Within HSE06@PBE, a two-dimensional (2D) nanosheet of Al4Te2SeS (remark: doubtful) is found to have a conduction band minimum below the vacuum level of 3.4 eV.
A two-dimensional (2D) nanosheet of Bi3SbSe6 was studied in PBEsol, where its computed direct gap Eg,dir equals 1.046 eV.
wurtzite gallium phosphide (biaxial ε∥ = +4.5%, (11-20) plane) was studied in PET-MAD-S 1.6 (machine-learned potential), where its ΔE vs. the undeformed cell equals 42.69 meV per atom and its average in-plane normal stress (+ tensile, − compressive) equals 7.102 GPa.
B2NP [P-6m2] was studied in PBE+D3(BJ) (remark: without LO-TO splitting), where its top zone-centre optical mode equals 1339 cm⁻¹.
Within GW (G0W0 from PBE), 1T-SnSSe is found to have a computed band gap Eg of 1.4 eV. Experiment gives SnSSe (alloy, P-3m1) a band gap of 1.59 eV (nanostructure, diffuse reflectance).
antifluorite beryllium carbide (under uniaxial strain of -0.75% in the [111] direction) was studied in PBE, where its effective mass of electrons equals 0.30 m₀.
Within r²SCAN, rhombohedral K5AuSb2 [R-3m] is found to have a computed direct gap Eg,dir of 1.402 eV.
Within r²SCAN, double perovskite cesium sodium yttrium chloride (under 0.5 GPa pressure) is found to have an average volume per atom of 30 Å³/atom. In experiments on Cs2NaYCl6 (Fm-3m) at ambient pressure, the volume is 30.97 Å³/atom (diffraction).
Within GW (G0W0 from PBE), cubic Li2Te (lithium telluride) [Fm-3m] (under 4 GPa pressure) is found to have a computed band gap Eg of 3.4 eV.
L12 Zr3Al was studied in PBE, where its Drude plasma energy ħω_p averaged over directions equals 3.655 eV, its directionally averaged resistivity–mean free path product equals 14.90 10⁻¹⁶ Ω m², its Poisson's ratio (Hill) equals 0.265, its speed of sound (longitudinal, polycrystalline) equals 5.417 km/s, its transverse wave speed cT in a polycrystalline solid equals 3.065 km/s and its θD^el equals 367.7 K.
Within PBE, tetragonal SiGe [I-4m2] is found to have a N(E) within ~0.2 eV of EF of 0.377 states/eV per atom and an average Fermi velocity of 13.22 10⁵ m/s.
Within PBE, hexagonal W2AlN [P63/mmc] (biaxial ε∥ = -3%, (11-20) plane) is found to have a lattice parameter a of 2.799 angstrom, a c lattice constant of 14.44 angstrom, a density ρ of 13.43 g/cm³, an average nearest-neighbor distance of 2.298 angstrom, a minimum distance from Al to its nearest neighbors of 2.713 angstrom and a longest Al bond length in the first coordination shell of 2.938 angstrom.